Computed values

compound; symmetry; system; experimental value; theory; result
CaBiI; #129; anion: I; -; r²SCAN+rVV10; energy of hydrolysis to HI 0.23 eV per H₂O
ScAsTe; #129; -; -; a learned potential, which relaxed it where DFT didn't; "volume, as a learned potential alone relaxes it 21.59 Å³ per atom; formation energy, as a learned potential alone relaxes it -1.102 eV per atom; energy above rivals, as a learned potential alone relaxes it 23 meV per atom"
Mg2BC; P63/mmc; -; -; r²SCAN+rVV10; volume 11.4 Å³ per atom
BaS3; #113; -; BaS3 (P-421m): optical gap = 2.6 eV (give or take 0.1, at room temperature, from a Tauc plot of transmittance, on a polycrystalline film); r²SCAN+rVV10; theoretical least direct gap 1.76 eV
TaSeS; R3m; -; -; r²SCAN, from the optical spectrum; plasma energy of the free electrons 3.43 eV
Na3AlF6; #148; -; -; r2SCAN; theoretical band gap 7.82 eV
SrCo2PtO6; #12; -; -; r2SCAN; "density 6.49 g/cm³; energy above competing phases 0 meV/atom; cohesive energy 4.96 eV/atom"
BaZnSn3; #107; -; -; r2SCAN; "width of the hyperbolic range of photon energy 0.63 eV; chroma C* 3; lightness L* 81; redness a* -3; yellowness b* -1; least plasma energy over polarisations 2.10 eV"
Tl2PO3; #61; -; -; r²SCAN+rVV10; formation energy -1.66 eV per atom
ordered In2Te0.5Se2.5; #1; -; -; HSE06; theoretical least direct gap 1.51 eV
KMo3S6; #189; -; -; r²SCAN+rVV10; "highest plasma frequency of any direction 2.37 eV; difference between the highest and the lowest plasma frequency 0.84 eV"
Y2Cu2Cd; P4/mbm; -; -; r2SCAN; "density 6.60 g/cm³; energy above competing phases 14 meV/atom; cohesive energy 3.73 eV/atom; states at Fermi level 0.87 per eV per atom"
MgCo2P2; #139; -; -; r2SCAN; "density 5.34 g/cm³; energy above competing phases 24 meV/atom; cohesive energy 4.17 eV/atom; states at Fermi level 0.33 per eV per atom"
PbI2; #194; -; PbI2 (P-3m1): band gap = 2.3 eV; HSE06; theoretical band gap 2.62 eV
Fe3PdPt2; Cmmm; -; -; r²SCAN+rVV10; magnetic moment 1.77 μB per atom
BaMg2RhH8; #47; -; -; a learned potential, which relaxed it where DFT didn't; "volume, as a learned potential alone relaxes it 11.06 Å³ per atom; formation energy, as a learned potential alone relaxes it -0.378 eV per atom; energy above rivals, as a learned potential alone relaxes it 47 meV per atom"
Sr3Sc2O5I2; #139; -; -; DD-r²SCANH with spin-orbit coupling; theoretical band gap 6.07 eV
K2O; #164; -; -; r²SCAN+rVV10; theoretical least direct gap 1.65 eV
matlockite PbClF; -; -; -; r2SCAN; static dielectric constant 44.9
SrHfN2; #129; -; -; r2SCAN; electronic permittivity by r2SCAN 5.98
Rb4K6Tl5Cl15; C2/m; -; -; HSE06; theoretical band gap 4.70 eV
Ba3AsBr3; #221; -; -; DD-RSH-CAM with spin-orbit coupling; theoretical band gap 2.10 eV
Ta2O5; #65; -; Ta2O5 (phase not stated): refractive index = 2.24 (single crystal, at 514.5 nm); r²SCAN, of the electrons alone, at long wavelengths; "refractive index 2.210; birefringence 0.358"
Ba3Ga3Si2AsO14; #150; -; -; PBEsol; magnetic moment 0.00 μB per atom